Within r2SCAN+rVV10, triclinic C11H18N2O2 (space group P-1, No. 2) is found to have a calculated bandgap of 4.68 eV.

Within HSE06, melilite-type Sm2Be2GeO7 (remark: 4f levels left out) is found to have a calculated bandgap of 6.31 eV.

Within r2SCAN, orthorhombic Ti5Co6Cu (space group Immm, No. 71) is found to have a calculated bandgap of 0.00 eV.

Within r2SCAN+rVV10, trigonal V3Te2Se4 (space group P3m1, No. 156) is found to have a calculated bandgap of 0.00 eV.

monoclinic CoNi2Ir3 (space group C2/m, No. 12) was studied in HSE06, where its calculated bandgap equals 0.00 eV.

triclinic NaNb2WO8 (space group P-1, No. 2) was studied in r2SCAN+U, where its calculated bandgap equals 1.09 eV.

Within r2SCAN, cubic YPdZn4 (space group F-43m, No. 216) is found to have a calculated bandgap of 0.00 eV.

BaMnAm2S5 (space group I4/mcm) was studied in HSE06, where its calculated bandgap equals 0.88 eV.

orthorhombic Nd3ReO7 (space group Cmcm, No. 63) was studied in HSE06 (remark: 4f levels left out), where its calculated bandgap equals 1.62 eV.

orthorhombic La2SnO2S3 (space group Pnma, No. 62) was studied in HSE06, where its calculated bandgap equals 2.84 eV.

cubic Cs2LiLuCl6 (space group Fm-3m, No. 225) was studied in GW (G0W0 from r2SCAN), where its calculated bandgap equals 8.53 eV.

Within GW (G0W0 from r2SCAN), cubic Cs2LiY(BH4)6 (space group Fm-3, No. 202) is found to have a calculated bandgap of 8.20 eV.

Within HSE06, triclinic V4O3F9 (space group P1, No. 1) is found to have a calculated bandgap of 2.15 eV.

rhombohedral Cs2CaP2O6 (space group R-3m, No. 166) was studied in HSE06, where its calculated bandgap equals 6.61 eV.

Within HSE06, Li7VAs4 (space group C2/c) is found to have a calculated bandgap of 1.68 eV.

monoclinic MoO2IBr (space group Cc, No. 9) was studied in HSE06, where its calculated bandgap equals 0.86 eV.

Ca2BrCl3 (space group C2/m) was studied in r2SCAN+rVV10, where its calculated bandgap equals 5.41 eV.

In the lab, SrBi2Ta2O9 (Cmc21) shows a band gap of 3.94 eV (photoconductivity). Within GW (G0W0 from r2SCAN), Aurivillius-phase SrBi2Ta2O9 (space group Cmc21, No. 36) is found to have a calculated bandgap of 4.18 eV.

Within HSE06, triclinic Ag4Mo5O17 (space group P-1, No. 2) is found to have a calculated bandgap of 2.77 eV.

Within HSE06, monoclinic Cs3UNp2Se6 (space group C2/m, No. 12) is found to have a calculated bandgap of 0.98 eV.

Within HSE06, Na3DyBi2Se6 (space group C2/m) (remark: 4f levels left out) is found to have a calculated bandgap of 2.39 eV.

monoclinic PS2 (space group C2, No. 5) was studied in HSE06, where its calculated bandgap equals 2.75 eV.

Within HSE06, AgBiW2O8 (space group I-4) is found to have a calculated bandgap of 3.88 eV.

RbMnSbCl6 (space group P312) was studied in HSE06, where its calculated bandgap equals 4.33 eV.

Cu2CrTi3S8 (space group R-3m) was studied in r2SCAN, where its calculated bandgap equals 0.00 eV.

Within HSE06, Zr2RuPdSb2 (space group I-42d) is found to have a calculated bandgap of 1.18 eV.

tetragonal KNa4CuO2Te (space group P4/mmm, No. 123) was studied in HSE06, where its calculated bandgap equals 2.47 eV.

Within HSE06, monoclinic TlNb2PS10 (space group Pc, No. 7) is found to have a calculated bandgap of 2.14 eV.

trigonal SrCa2Sc6O12 (space group P-3, No. 147) was studied in HSE06, where its calculated bandgap equals 4.55 eV.

CdZnS2 (space group Pmn21) was studied in HSE06, where its calculated bandgap equals 2.58 eV.

tetragonal Ba2SnO2Se2 (space group I4/mmm, No. 139) was studied in HSE06, where its calculated bandgap equals 0.98 eV.

In the lab, CuPS3 (P42/mnm) shows a band gap of 2.2 eV (298 K, UV-vis diffuse reflectance). tetragonal CuPS3 (space group P42/mnm, No. 136) was studied in HSE06, where its calculated bandgap equals 2.24 eV.